DFT results

## ordered Hf0.25Ti0.75Si [Pmmm], (001) in-plane biaxial strain of +1%
PET-MAD-S 1.6 (machine-learned potential) results
volume: 15.4 Å³ per atom

## ordered Mg0.25Zn0.75O [P-43m], +1.5% uniaxial strain parallel to [001]
rigid-ion Morse (force field) results
volume: 11.8 Å³ per atom

## PdNiSi2 (palladium nickel silicide) [P21/m]
DFT-LDA results
volume: 12.9 Å³ per atom

## HfVTaN3 (hafnium vanadium tantalum nitride) [P3m1]
PET-OMat-S (machine-learned potential) results
volume: 10.5 Å³ per atom

## Si11C [Pm], (001) in-plane biaxial strain of +0.5%
Tersoff (force field) results
volume: 18.1 Å³ per atom

## intermetallic AuCuPtSn [F-43m]
DFT (PBE) results
volume: 16.9 Å³ per atom

## HfTaN2 (hafnium tantalum nitride) [P-6m2]
DFT (PBE) results
volume: 11.2 Å³ per atom

## TiSiC2 [P63mc], (0001) in-plane biaxial strain of -1%
PET-MAD-S 1.6 (machine-learned potential) results
volume: 11.6 Å³ per atom

## TiNb3Li4 [Im-3m], -1% biaxial strain in the (111) plane
DFT-LDA results
volume: 14.2 Å³ per atom

## Au2PdPbO4 (gold palladium lead oxide) [I-4m2]
DFT (PBE) results
volume: 14.6 Å³ per atom

## cubic zirconium oxide [Fm-3m]
DFT (PBE) results
volume: 11.1 Å³ per atom
expt.: volume 10.99 Å³/atom (diffraction)

## LaYN2 [P4/mmm]
MACE-MPA-0 (machine-learned potential) results
volume: 16.9 Å³ per atom

## intermetallic Ni2InBi [Pmn21], +1.2% uniaxial strain parallel to [010]
DFT (PBEsol) results
volume: 17.0 Å³ per atom

## CoCuAl4 [R-3m]
PET-OMat-S (machine-learned potential) results
volume: 15.6 Å³ per atom

## intermetallic CoPtNi2 [P4mm]
EAM (force field) results
volume: 11.7 Å³ per atom

## Hg3Zn3SeTe5 [P3m1], (0001) in-plane biaxial strain of +1%
DFT (PBEsol) results
volume: 30.5 Å³ per atom